DFT results

Zn2In2S5 (R3m) | HSE06+D3 | unit cell dimension a 3.873 angstrom | lattice parameter c 45.38 angstrom | calculated density 4.400 g/cm^3 | ⟨dNN⟩ 2.384 angstrom | min. S–1NN distance 2.233 angstrom | maximum first-shell S–neighbour separation r_max 2.570 angstrom [experiment: a = 3.85, c = 46.27 Å (IIIa, 300 K)]
Mn5ZnGa4 (P4/mmm), (001) in-plane biaxial strain of +0.8% | PBEsol | unit cell dimension a 2.699 angstrom | lattice parameter c 17.58 angstrom | calculated density 8.024 g/cm^3 | ⟨dNN⟩ 2.592 angstrom | min. Zn–1NN distance 2.599 angstrom | maximum first-shell Zn–neighbour separation r_max 2.699 angstrom
Sn5Ge3O8 (P4mm), (001) in-plane biaxial strain of -1.2% | rev-vdW-DF2 | unit cell dimension a 3.711 angstrom | lattice parameter c 18.89 angstrom | calculated density 5.997 g/cm^3 | ⟨dNN⟩ 2.152 angstrom | min. Sn–1NN distance 2.206 angstrom | maximum first-shell Sn–neighbour separation r_max 2.221 angstrom
Ge6Se5Te (C2/m), under uniaxial strain of -1% in the [010] direction | r2SCAN | unit cell dimension a 17.65 angstrom | b 3.942 angstrom | lattice parameter c 8.343 angstrom | calculated density 5.622 g/cm^3 | ⟨dNN⟩ 2.672 angstrom | min. Ge–1NN distance 2.607 angstrom
In4GaAlN6 (P3) | r2SCAN | unit cell dimension a 5.902 angstrom | lattice parameter c 5.538 angstrom | calculated density 6.362 g/cm^3 | ⟨dNN⟩ 2.006 angstrom | min. Al–1NN distance 1.873 angstrom | maximum first-shell Al–neighbour separation r_max 1.939 angstrom
CsLaPbF6 (P3), P3 atomic arrangement with 60% mixed pairs | HSE06 | unit cell dimension a 6.865 angstrom | lattice parameter c 3.846 angstrom | calculated density 6.274 g/cm^3 | ⟨dNN⟩ 2.478 angstrom
YAgCuIn (F-43m) | PBEsol | unit cell dimension a 6.724 angstrom | calculated density 8.197 g/cm^3 | ⟨dNN⟩ 2.912 angstrom
Cr2FeGaN (P4/mmm), (001) in-plane biaxial strain of +2.4% | PBEsol | unit cell dimension a 3.853 angstrom | lattice parameter c 3.694 angstrom | calculated density 7.375 g/cm^3 | ⟨dNN⟩ 2.043 angstrom | min. N–1NN distance 1.847 angstrom | maximum first-shell N–neighbour separation r_max 1.927 angstrom
BaGe4O9 (P321) | r2SCAN | unit cell dimension a 11.65 angstrom | lattice parameter c 4.755 angstrom | calculated density 5.098 g/cm^3 | ⟨dNN⟩ 1.831 angstrom | min. Ge–1NN distance 1.740 angstrom | maximum first-shell Ge–neighbour separation r_max 1.902 angstrom [experiment: a = 11.61, c = 4.74 Å (X-ray powder diffraction); BaGe4O9 (hexagonal): density = 5.09 g/cm³]
MgIn7La4Pt2Li2 (P1), (001) in-plane biaxial strain of -1.5% | r2SCAN | unit cell dimension a 5.871 angstrom | b 8.702 angstrom | lattice parameter c 8.817 angstrom | calculated density 7.807 g/cm^3 | ⟨dNN⟩ 2.865 angstrom | maximum first-shell Li–neighbour separation r_max 3.426 angstrom
Ir2AgCu3Al2 (R3m), (0001) in-plane biaxial strain of +1% | r2SCAN | unit cell dimension a 4.288 angstrom | lattice parameter c 20.40 angstrom | calculated density 11.30 g/cm^3 | ⟨dNN⟩ 2.509 angstrom | min. Ag–1NN distance 2.545 angstrom | maximum first-shell Ag–neighbour separation r_max 2.641 angstrom
Pt2Re2Se5Te3 (P3m1) | rev-vdW-DF2 | unit cell dimension a 3.555 angstrom | lattice parameter c 24.75 angstrom | calculated density 9.444 g/cm^3 | ⟨dNN⟩ 2.609 angstrom